Within r2SCAN+rVV10, Ag2GeTeS2 (space group Cc) is found to have a volume of 24 Å³/atom.
SrCaC2O6 (space group Pmc2_1) was studied in r2SCAN meta-GGA, where its calculated band gap equals 5.5 eV.
Within BEEF-vdW, Ga2Zr (space group I4_1/amd) is found to have a volume of 18 Å³/atom. Experiment gives Ga2Zr (Cmmm) a volume of 17.69 Å³/atom (diffraction).
Within r2SCAN+rVV10, Hg5Te4S (space group I-4) is found to have a volume of 33 Å³/atom.